DFT results

With PET-MAD-S 1.6 (machine-learned potential), we obtain for Pb3HgVP4 (P-43m) a V/N of 27.3 Å^3/atom.
Calculations on WMoS2Se2 (P-6m2) (uniaxially strained by -1% along [1-100]) with PBE yield a computed band gap of 0.69 eV. When WMoS2Se2 (alloy, P63/mmc) is measured, the optical gap is 1.74 eV (nanostructure, UV-Vis absorbance).
With PBE, we obtain for Sr2RuO2S2 (Imm2) (uniaxial [001] strain of +1.5%, laterally clamped) a DOS within ~0.2 eV of E_F of 0.439 states/eV per atom, an energy difference ΔE with respect to the unstrained lattice of 1.673 meV/atom and a uniaxial stress σ (positive in tension) of 1.999 GPa.
Calculations on a 2D sheet of bismuth telluride iodide (isotropic in-plane strain of +1%) with HSE03 (remark: doubtful) yield an IP of 6.28 eV.
With HSE06@PBE, we obtain for Sn7ZnS8 (Cm) a computed lowest direct band-gap energy E_dir of 1.248 eV.
With PET-OMAD-S (machine-learned potential), we obtain for cubic zirconium monocarbide a V/N of 12.7 Å^3/atom. Experimentally, it has a volume of 12.98 Å³/atom (298 K, diffraction).
Calculations on FeB-type titanium monosilicide with WC yield a DOS within ~0.2 eV of E_F of 0.312 states/eV per atom.
Calculations on Mg10GeBi (C2) with MACE-MPA-0 (machine-learned potential) yield a V/N of 22.9 Å^3/atom.
With PET-OMAD-S (machine-learned potential), we obtain for B2 nickel monoaluminide (Pm-3m) (uniaxially strained by -1% along [111]) an energy difference ΔE with respect to the unstrained lattice of 1.051 meV/atom and a uniaxial stress σ (positive in tension) of -2.895 GPa.
With r2SCAN, we obtain for a 2D sheet of V2MoO8 (uniaxial ε = -0.5% along the shortest lattice translation) a computed lowest direct band-gap energy E_dir of 2.098 eV.
With PBEsol, we obtain for HfZrTi2S8 (Pm) (under biaxial strain of -3.6% in the (001) plane) a longest S–X distance (X = first-shell neighbor) of 2.891 Å and a strain component in the direction normal to (001) of 4.130 %.
With GLLB-SC, we obtain for zincblende indium(III) phosphide a computed lowest direct band-gap energy E_dir of 1.212 eV. As measured, it has a band gap of 1.29 eV (298 K).